First-principles data

Calculations on the (11-20) face of MoHfN<sub>2</sub> in P-6m2 (film 8.9 angstroms in thickness) with BLYP yield a work function of 3.33 eV.
With PET-OMat-S (machine-learned potential), we obtain for the (100) face of CdTi in P4/nmm (film 7.2 angstroms in thickness) a surface energy of 1.26 J/m2.
Calculations on Cd<sub>3</sub>STe<sub>2</sub> in P31m with PBE+D3(BJ) yield a volume of 31.4 Å³/atom.
With DFT (PBEsol), we obtain for wurtzite InN in P63mc a volume of 15.5 Å³/atom. As measured, it has a volume of 15.39 Å³/atom (diffraction).
With PET-MAD-S 1.6 (machine-learned potential), we obtain for neutral antisite Se on the Te sublattice (SeTe) in Zn<sub>2</sub>SeTe in P-4m2 (relative to the pure elements, supercell of 32 atoms) a formation energy of -0.57 eV.
With DFT (LDA), we obtain for the (001) surface of Co2NiSi6 in Immm (22.5 Å film) a mean distance to the nearest neighbour of 2.281 Å, a distance between the film's outermost nuclei of 20.66 Å and a shortest distance between two atoms of 2.243 Å.
Calculations on SnHf<sub>2</sub>S<sub>6</sub> in C2/m with rev-vdW-DF2 yield a formation energy of -1.29 eV/atom.
With DFT (PBE), we obtain for NbTaB<sub>4</sub> in Immm a formation energy of -0.69 eV/atom.
Calculations on a neutral P vacancy defect (VP) (site 1 of 3) in Al<sub>4</sub>P<sub>3</sub>As in Pm (relative to the pure elements, supercell of 32 atoms) with DFT (r2SCAN) yield a formation energy of 4.91 eV.
Calculations on a neutral Co vacancy defect (VCo) in Au<sub>3</sub>Co in Pm-3m (simulation box of 32 atoms) with DFT (PBEsol) yield a mean outward shift of the defect site's first shell of neighbours of -0.010 Å and a largest shift of a host atom of 0.010 Å.
With SevenNet-l3i5 (machine-learned potential), we obtain for the (110) face of zinc(II) oxide (ZnO) in F-43m (film 8.2 angstroms in thickness) a surface energy of 0.89 J/m2.
Calculations on c-silicon with DFT (PBEsol) yield a lattice constant a of 5.431 Å, a density of 2.329 g/cm³, a mean distance to the nearest neighbour of 2.352 Å and a mean distance from Si to its 4 nearest neighbours of 2.352 Å. Experimentally, it has a = 5.43 Å (diamond, 300 K) and a density of 2.33 g/cm³ (cubic, 298 K).
With MACE-MPA-0 (machine-learned potential), we obtain for GaAuGeTe<sub>4</sub> in I-4 a volume of 31.9 Å³/atom.
With DFT (PBEsol), we obtain for neutral H in an interstitial position (H<sub>i</sub>) in bcc niobium metal (relative to the pure elements, supercell of 32 atoms) a formation energy of -0.55 eV.
With DFT (PBEsol), we obtain for Nb<sub>2</sub>ScYO<sub>8</sub> in P2 a hole mass (harmonic mean over directions) of 2.290 m_e.
Calculations on Ga<sub>4</sub>As<sub>2</sub>BrCl in Pm with DFT (PBEsol) (remark: doubtful) yield a mean electronic relative permittivity of 10.35 and a long-wavelength refractive index (mean over directions) of 3.218.